| formula | space group | system | method | atomic volume [Å3/atom] | experimental value |
|---|---|---|---|---|---|
| A15 Mo3Pt | Pm-3n | -1.6% uniaxial strain along [111] | MACE-MPA-0 (machine-learned potential) | 15.7 | unstrained Mo3Pt (Pm-3n): volume = 15.50 Å³/atom (diffraction) |
| stannite-type CZTSe | - | - | DFT (PBEsol) | 22.7 | volume = 22.93 Å³/atom (diffraction) |
| sodium thioarsenate | P-421c | biaxial ε_∥ = +1.2%, (100) plane | MACE-MPA-0 (machine-learned potential) | 23.1 | - |
| MgCuSn | F-43m | - | DFT (PBE) | 20.3 | volume = 20.09 Å³/atom (diffraction) |
| BaSrZr2O6 | Fm-3m | biaxial ε_∥ = +0.8%, (111) plane | rigid-ion Morse (force field) | 14.7 | - |
| MgGeNP | P3m1 | - | PET-OMAD-S+D3(BJ) (machine-learned potential) | 16.2 | - |
| In3GaNAs3 | R3m | - | PET-OMat-S (machine-learned potential) | 25.1 | - |
| Ni3In5Sn3Sb | Amm2 | - | DFT (PBEsol) | 21.9 | - |
| Cu2CdSnO4 | C2/m | biaxial ε_∥ = -2.4%, (100) plane | SevenNet-0+D3(BJ) (machine-learned potential) | 13.7 | - |
| SiSn | R3m | - | DFT (PBEsol) | 26.9 | - |
| Zr2TiNiSi4 | Pm | -3% biaxial strain in the (100) plane | DFT (PBE) | 15.2 | - |
| high-temperature tetragonal La2NiO4 | - | - | DFT (PBEsol) | 13.8 | volume = 13.61 Å³/atom (diffraction) |
| Mn2VP2O9 | I4cm | - | PBE+U | 14.4 | - |
| ε-tantalum nitride | P-62m | biaxial ε_∥ = +0.75%, (10-10) plane | DFT (PBEsol) | 11.3 | unstrained TaN (P-62m): volume = 11.34 Å³/atom (diffraction) |
| GeSi7 | Pm | - | GFN1-xTB (tight binding) | 22.3 | - |
| zinc indium selenide | Aem2 | biaxial ε_∥ = +2.4%, (001) plane | PET-MAD-S 1.6 (machine-learned potential) | 28.0 | unstrained ZnIn2Se4 (I-4): volume = 26.60 Å³/atom (diffraction) |